First-principles data

Experimentally, NaFeO2 (Pna21) has a volume of 13.60 Å³/atom (diffraction). According to r2SCAN+U, β-NaFeO2 has an average volume per atom of 13.6 Å³ per atom.

According to r2SCAN+U+rVV10, MnFeO2 in C2/m has an average volume per atom of 10.5 Å³ per atom.

At the r2SCAN+rVV10 level, Tb2MgS4 in C2/m shows an average volume per atom of 23.3 Å³ per atom.

According to r²SCAN, PbTaF7 in P21/m has an average volume per atom of 13.5 Å³ per atom.

Experiment gives BaCdGe (P63/mmc) a volume of 29.99 Å³/atom (diffraction). According to GGA-PBE, BaCdGe in P63/mmc has an average volume per atom of 31.2 Å³ per atom.

At the r2SCAN+rVV10 level, KAgPo in Pnma shows an average volume per atom of 30.4 Å³ per atom.

According to r²SCAN, MnOs in Pm-3m has an average volume per atom of 13.4 Å³ per atom.

In the lab, Yb2O3 (Ia-3) shows a volume of 14.18 Å³/atom (diffraction). At the r2SCAN+D4 level, A-type Yb2O3 shows an average volume per atom of 12.7 Å³ per atom.

Measurements on Li3N (P6/mmm) find a volume of 11.36 Å³/atom (diffraction). At the GGA-PBE level, β-Li3N shows an average volume per atom of 8.6 Å³ per atom.

At the r²SCAN level, Sc2S3 in Pnma shows an average volume per atom of 18.4 Å³ per atom.

According to GGA-PBEsol, YPt4Be4 in P4/nmm has an average volume per atom of 13.2 Å³ per atom.

Measurements on LiI (Fm-3m) find a volume of 27.00 Å³/atom (diffraction). At the HSE level, LiI in Fm-3m shows an average volume per atom of 27.0 Å³ per atom.

According to r2SCAN+D4, C5H8N2BrCl in Cmcm has an average volume per atom of 11.5 Å³ per atom.

At the r²SCAN level, MnAgAu in Pnma shows an average volume per atom of 16.7 Å³ per atom.

Measurements on BaBe2(BO3)2 (Fddd) find a volume of 10.89 Å³/atom (diffraction). According to r²SCAN, BaBe2(BO3)2 in P-1 has an average volume per atom of 11.2 Å³ per atom.

According to r²SCAN, Sc2Ga3 in Fdd2 has an average volume per atom of 18.3 Å³ per atom.

According to GGA-PBE, Hf5V2O13 in C2/m has an average volume per atom of 13.7 Å³ per atom.

According to GGA-PBE, ScTa2B6 in R-3m has an average volume per atom of 9.3 Å³ per atom.

When TiMn2 (P63/mmc) is measured, the volume is 13.38 Å³/atom (diffraction). According to r²SCAN, TiMn2 Laves phase has an average volume per atom of 14.2 Å³ per atom.

According to r²SCAN, La(CN2)F in P21/m has an average volume per atom of 13.5 Å³ per atom.

At the r2SCAN+rVV10 level, Mg8O7(OH)2 in Cm shows an average volume per atom of 8.8 Å³ per atom.

At the HSE level, LiAlP2O7 in P21 shows an average volume per atom of 11.0 Å³ per atom.

At the r2SCAN+rVV10 level, Sr2N in P-3m1 shows an average volume per atom of 29.4 Å³ per atom.

Experimentally, BaCu2Se2 (I4/mmm) has a volume of 21.52 Å³/atom (diffraction). According to optB86b-vdW, BaCu2Se2 in I4/mmm has an average volume per atom of 21.2 Å³ per atom.

At the HSE level, Li6ZnON2 in R-3m shows an average volume per atom of 9.5 Å³ per atom.

According to r2SCAN+U, SmCrTeO6 in P-31c has an average volume per atom of 12.7 Å³ per atom.

According to r²SCAN, Ag5Fe3Al2Se10 in Pm has an average volume per atom of 24.3 Å³ per atom.

At the r²SCAN level, NaTlMn2O8 in I-4 shows an average volume per atom of 14.4 Å³ per atom.

At the GGA-PBE level, LaRhSn2 in Cmcm shows an average volume per atom of 24.0 Å³ per atom.

At the r²SCAN level, Nb2Al in I4/mmm (spin-unpolarized) shows an average volume per atom of 17.4 Å³ per atom.

Experimentally, BaTe (Fm-3m) has a volume of 42.62 Å³/atom (diffraction). According to r²SCAN, B1 BaTe has an average volume per atom of 44.1 Å³ per atom.

According to r2SCAN+rVV10, BaZn2Sb2 in Pnma has an average volume per atom of 27.4 Å³ per atom.